Computed values

In3AlGa4P8 in R3m, No. 160
functional: MACE-MPA-0 (machine-learned potential)
elastic constant C44: 34.16 GPa
ν (Hill average): 0.288
empirically predicted hardness HV: 5.697 GPa
polycrystalline longitudinal elastic wave velocity vl: 5.599 km s⁻¹
transverse sound velocity vt of the polycrystalline aggregate: 3.056 km s⁻¹
ΘD (elastic): 356.4 K

melilite-type MgEu2Si2O7
functional: PBE+U
net spin moment: 1.17 μ_B/atom
experiment: saturation moment per atom = 1.1 μB (powder, M(H) up to 9 T at 1.8 K)

Si2GeSn in P3m1, No. 156, uniaxial strain ∥ [11-20]: +2.25%, transverse dimensions constant
functional: DFT (LDA)
calculated electronic band gap: 0.00 eV

Mg6S5Te in P3m1, No. 156
functional: revPBE
me*: 0.26 m₀

Ga3ScO6 in R32
functional: DFT-PBEsol
ΔE relative to the R3 ordered structure (50% unlike pairs): 0.533 meV per atom

WC-type niobium nitride, (0001) in-plane biaxial strain of +3%, no out-of-plane cell relaxation
functional: optB88-vdW
density of electronic states g(E) within roughly 0.2 eV on either side of the Fermi level: 0.130 states/eV per atom

W3NbS7Se in Pm, No. 6, uniaxially strained by -1% along [100]
functional: PBE+D3(BJ)
cell parameter a: 5.500 angstrom
b: 3.215 angstrom
c-axis length: 12.07 angstrom
ρ: 7.376 g/cc
average distance from each atom to its closest neighbor: 2.418 angstrom
shortest bond length from Se to its first coordination sphere: 2.530 angstrom

Ba2ZrSnO6 in Fm-3m
functional: DFT-PBEsol
formation enthalpy: -2.87 eV atom⁻¹

CuPt-ordered GaInAs2 in R3m, No. 160, +1.5% (0001) biaxial strain
functional: DFT-PBE
ΔE vs. the undeformed cell: 4.265 meV per atom
half-trace of the in-plane stress tensor (compression negative): 1.632 GPa

ZnMgO2 in P3m1, No. 156
functional: rigid-ion Morse (force field)
total energy with respect to the Pmc21 structure: 1.28 meV per atom

PbCdSi2O7 in C2, No. 5
functional: DFT-PBE
⟨d⟩ from the Pb site to its 6 NNs: 2.205 angstrom

2H-WSe2 in P63/mmc, +2.4% biaxial strain in the (0001) plane
functional: PBE0@PBE
calculated electronic band gap: 1.89 eV
experiment: unstrained WSe2 (2H, P63/mmc): band gap = 1.2 eV (bulk, indirect)

Zr3HfS8 in R-3m, No. 166
functional: SevenNet-0 (machine-learned potential)
elastic constant C44: 43.49 GPa

MoSe2, sheet, on the lattice of MoS2
functional: DFT-PBE
electron affinity: 3.77 eV

hafnium titanate (HfTiO4) in P2/c, No. 13, uniaxially strained by +1% along [001]
functional: DFT-PBE
ΔE vs. the undeformed cell: 0.834 meV per atom
uniaxial normal stress (compression negative): 2.419 GPa

ScMn2SbO6 in Fm-3m
functional: DFT-r2SCAN
remark: not the ground state
net spin moment: 1.00 μ_B/atom